Relaxed structures from a DFT study of interstitial Cl in In2O3 (Ia-3)

They can include metastable forms and reference structures, such as a clean host or a free molecule. Learned potentials proposed many of the starting structures, and made any amorphous part.

A periodic cell (ClIn32O48, charge +1), relaxed in r2SCAN with forces of up to 0.50 eV/Å left:
81
Lattice="0 0 -10.1568 0 10.1568 0 10.1568 0 0" pbc="T T T"
In 7.61 2.19 -10.148
In 2.565 2.9 -10.121
In 0.006 5.086 -10.113
In 5.087 5.082 -10.135
In 7.609 7.277 -10.145
In 2.574 7.95 -10.144
In 0.021 10.154 -10.145
O 3.693 1.345 -9.209
O 6.508 3.738 -9.168
O 1.463 6.397 -9.172
O 8.753 8.805 -9.222
O 6.415 0.964 -8.752
O 9.193 1.396 -8.811
O 0.971 3.649 -8.789
O 6.058 6.504 -8.799
O 4.157 8.726 -8.832
O 3.744 4.114 -8.707
O 8.814 6.033 -8.718
O 1.361 9.165 -8.71
In 5.103 2.546 -7.967
In 0.016 7.56 -8.041
In 2.964 10.148 -7.671
In 7.907 10.101 -7.682
In 2.204 5.074 -7.592
In 7.276 5.086 -7.603
In 10.13 2.543 -7.289
In 5.088 7.611 -7.269
O 1.395 0.895 -6.544
O 8.821 4.132 -6.453
O 3.75 6.035 -6.496
O 9.104 8.626 -6.533
O 6.412 9.17 -6.494
O 4.148 1.419 -6.434
O 6.011 3.697 -6.42
O 0.983 6.577 -6.374
O 8.467 1.431 -6.197
O 1.416 3.722 -6.046
O 6.502 6.415 -6.028
O 3.645 8.813 -6.044
In 0.337 9.544 -5.395
In 5.098 0.005 -5.071
In 2.618 2.222 -5.131
In 5.082 5.09 -5.057
In 7.522 3.011 -5.043
In 0.009 5.096 -5.042
In 2.635 7.211 -5.038
In 7.595 7.935 -5.045
Cl 9.744 1.493 -4.68
O 6.508 1.372 -4.107
O 3.663 3.748 -4.099
O 8.74 6.422 -4.087
O 1.588 8.775 -4
O 3.722 0.976 -3.662
O 4.159 6.496 -3.7
O 6.067 8.759 -3.726
O 8.907 9.098 -3.715
O 1.089 1.64 -3.591
O 9.173 3.772 -3.618
O 6.39 4.152 -3.599
O 1.372 6.044 -3.634
In 5.082 2.535 -2.858
In 0.021 7.586 -2.817
In 7.363 0.009 -2.587
In 2.241 0.03 -2.459
In 2.909 5.076 -2.507
In 7.95 5.123 -2.49
In 5.111 7.634 -2.177
In 10.143 2.65 -2.034
O 8.856 0.989 -1.429
O 6.09 1.421 -1.36
O 1.369 4.157 -1.354
O 6.42 6.064 -1.393
O 3.77 9.188 -1.41
O 4.122 3.651 -1.32
O 9.204 6.51 -1.291
O 1.002 8.743 -1.317
O 3.678 6.426 -0.956
O 6.557 8.833 -0.993
O 1.439 1.362 -0.925
O 8.705 3.776 -0.879
In 5.119 0.004 -0.033

A periodic cell (ClIn32O48, charge +1), relaxed in r2SCAN with forces of up to 0.45 eV/Å left:
81
Lattice="0 0 -10.1568 0 10.1568 0 10.1568 0 0" pbc="T T T"
In 2.513 7.951 -10.152
In 0.017 0.022 -10.144
In 5.133 10.059 -10.135
O 3.799 1.571 -9.603
O 6.483 3.735 -9.19
O 1.393 6.407 -9.224
O 8.715 8.831 -9.201
O 0.865 3.749 -8.881
O 9.172 1.43 -8.822
O 3.707 4.104 -8.78
O 6.028 6.509 -8.83
O 6.386 0.959 -8.727
O 8.763 6.054 -8.748
O 4.066 8.763 -8.722
O 1.292 9.071 -8.667
Cl 2.441 1.463 -8.537
In 10.085 7.571 -7.959
In 5.101 2.545 -7.938
In 2.166 5.081 -7.656
In 7.254 5.068 -7.631
In 7.96 10.148 -7.622
In 10.092 2.585 -7.302
In 5.128 7.571 -7.25
In 2.744 9.671 -7.228
O 1.288 0.918 -6.483
O 4.131 1.29 -6.45
O 8.787 4.128 -6.51
O 3.721 6.019 -6.528
O 6.436 9.168 -6.504
O 6.032 3.637 -6.416
O 0.962 6.492 -6.432
O 9.181 8.731 -6.408
O 8.706 1.355 -6.063
O 1.403 3.702 -6.098
O 6.515 6.386 -6.043
O 3.798 8.656 -5.827
In 2.548 2.175 -5.11
In 7.608 2.891 -5.076
In 5.069 5.062 -5.091
In 10.142 5.069 -5.092
In 7.62 7.945 -5.071
In 5.16 0.013 -5.048
In 10.086 0.017 -5.037
In 2.512 7.189 -5.039
O 3.637 3.723 -4.155
O 6.536 1.348 -4.075
O 8.74 6.422 -4.12
O 1.428 8.827 -4.143
O 0.966 1.43 -3.762
O 9.167 3.661 -3.767
O 3.75 0.967 -3.67
O 6.4 4.108 -3.663
O 1.314 6.055 -3.669
O 4.125 6.484 -3.745
O 6.073 8.725 -3.717
O 8.806 9.186 -3.633
In 5.074 2.535 -2.885
In 10.155 7.64 -2.885
In 2.89 5.119 -2.606
In 7.938 5.097 -2.568
In 2.206 0.023 -2.544
In 7.275 10.15 -2.514
In 10.104 2.538 -2.24
In 5.066 7.616 -2.208
O 1.238 4.227 -1.571
O 8.808 0.967 -1.415
O 4.11 3.741 -1.422
O 6.407 6.055 -1.436
O 9.154 6.546 -1.367
O 3.733 9.186 -1.386
O 6.017 1.408 -1.324
O 0.973 8.777 -1.342
O 1.415 1.429 -1.018
O 8.687 3.747 -1.004
O 3.635 6.43 -0.973
O 6.502 8.794 -0.974
In 2.436 3.179 -0.216
In 7.598 2.2 -0.016
In 5.083 5.094 -0.018
In 10.078 5.129 -0.046
In 7.606 7.28 -0.012
